Simulation summary

1. Bi2O2BrCl in Imma, no. 74, Pb_{Bi} (site 2 of 2), site fraction 1/8: LDA (remark: doubtful: it includes the strain energy of another functional's geometry) substitution energy 1.11 eV
2. MgCdTe2 in P4/mmm, no. 123, Bi_{Cd}, site fraction 1/8: LDA lattice constant a 4.201 Å, lattice constant c 5.957 Å, mean distance from the doped site to its 6 nearest neighbours 3.034 Å, change in volume per atom 1.665 %
3. VMoN2 in P-3m1, (10-10) surface, 4.8 Å film: PBEsol density of states within about 0.2 eV of the Fermi level 0.535 states/eV per atom
4. Sc6GaTe2 in P-62m, no. 189, neutral V_{Te}, cell size N_atoms = 27: optB88-vdW density of states within about 0.4 eV of the Fermi level 1.221 states/eV per atom
5. VMoO2 (10-10) in P-3m1, no. 164, slab thickness = 7.1 Å: PBE (remark: doubtful: the cells may differ in a second way, such as a distortion that only some of them made, so their differences needn't come from the stated change) work function 3.95 eV
6. KLaTiO4 (100) in P4/nmm, no. 129, slab thickness = 5.7 Å: PBEsol surface energy 0.95 J/m²
7. BiYO2Te in I4mm, (100) surface, 7.8 Å film: LDA mean distance to the nearest neighbour 2.331 Å, distance between the film's outermost nuclei 8.159 Å, shortest distance between two atoms 2.100 Å
8. tetragonal rutile SnO2 (001), slab thickness = 9.6 Å: HSE06@PBE ionization potential 7.98 eV [experimental value: SnO2 (rutile, P42/mnm): ionisation energy = 8.5 eV]
9. FeCo3, thin film exposing the (001) face, ~8 Å slab cut parallel to {111} of the cubic parent structure, with Cu occupying the outermost Fe sites: vdW-DF-cx net moment 1.20 μB per atom
10. wurtzite ZnO in P63mc: PBE+D3 calculated smallest direct gap 0.959 eV [experimental value: band gap = 3.44 eV (0 K)]
11. Si3Ge in P-4m2, no. 115: LDA volume 20.1 Å³ per atom
12. ScAlO3 in R3c, no. 161, neutral V_{Sc}, cell size N_atoms = 40: PBE mean outward shift of the defect site's first shell of neighbours 0.175 Å, largest shift of a host atom 0.219 Å
13. Al2SeS in R3m, no. 160, 2D form, number of layers: 1: HSE06+D3(BJ) calculated smallest direct gap 3.524 eV
14. C54 TiSi2 (001) in Fddd, no. 70, slab thickness = 12.7 Å: PBEsol density of states within about 0.2 eV of the Fermi level 0.563 states/eV per atom
15. Sn2Ge6SeS7 in Cm: LDA hole mass (harmonic mean over directions) 0.472 m_e
16. Fe3Co2Ni3 in P-4m2, no. 115, Zn_{Ni} (site 1 of 3), with 16.7% zinc: PBE density of states within about 0.4 eV of the Fermi level 0.885 states/eV per atom, spin polarisation near the Fermi level -47.75 %, net spin moment of the cell 24.67 μB, largest spin moment on one atom 2.626 μB
17. Pt2GeSi, (100) film, about 10 Å thick ({110} on the underlying tetragonal axes), with Sn for the outermost Ge: PBEsol mean distance to the nearest neighbour 2.457 Å, height between the outermost atoms 8.785 Å, distance from a replaced site to the nearest atom of the rest of the film 2.567 Å
18. GaInO3 in Cm, no. 8: PBE mean distance from In to its 4 nearest neighbours 2.109 Å
19. ZrNiSi2 (100) in Pmn21, no. 31, slab thickness = 3.9 Å: PBE (remark: doubtful) work function 4.36 eV
20. InGaSSe in P-6m2, neutral In-on-Ga antisite, 32-atom cell, from the pure elements: SevenNet-l3i5+D3(BJ) (machine-learned potential) defect formation energy 0.26 eV
21. β-Sn (101) in I41/amd, no. 141, slab thickness = 11.3 Å: PBEsol density of states within about 0.2 eV of the Fermi level 0.471 states/eV per atom
22. Ag in Im-3m: PBE volume 17.9 Å³ per atom [experimental value: Ag (Fm-3m): volume = 17.05 Å³/atom (293 K, diffraction)]
23. Nb2W2S5Se3 in Pm: GFN1-xTB (tight binding) volume 17.2 Å³ per atom
24. HfNbO4 (101) in P4/mmm, no. 123, slab thickness = 5.8 Å: PBE surface energy 0.82 J/m²
25. Mg2AlTaO6 in Fm-3m, no. 225: MACE-MPA-0 (machine-learned potential) energy of formation -2.65 eV per atom
26. antiperovskite Ca3NSb: r2SCAN volume 22.9 Å³ per atom [experimental value: volume = 22.87 Å³/atom (diffraction)]
27. NaAgAu2F8 in I422: PET-MAD-S 1.6 (machine-learned potential) bulk modulus 44 GPa
28. CaGa2P2 in P63/mmc, no. 194, neutral Ca_{i}, supercell size: 30 atoms, reference: pure elements: PET-OMat-S (machine-learned potential) defect formation energy 0.41 eV
29. CdZnSnGeO6 in R3: PBEsol (remark: doubtful: it relaxed to a cell whose proportions differ from the given one's by over 8%) mean electron mass 0.16 electron masses
30. Ga2InP3 in P3m1, no. 156, Si_{Ga} (site 1 of 2), site fraction 1/8: r2SCAN substitution energy 1.58 eV
31. KO4Cl, (001) film, about 7 Å thick, with Se for the outermost O: RPBE electron affinity 4.52 eV
32. ScIn2AlN4 in Cmmm, no. 65, neutral V_{N} (next to 1 Al, 4 In and 1 Sc), cell size N_atoms = 32: PBEsol mean outward shift of the defect site's first shell of neighbours -0.007 Å, largest shift of a host atom 0.211 Å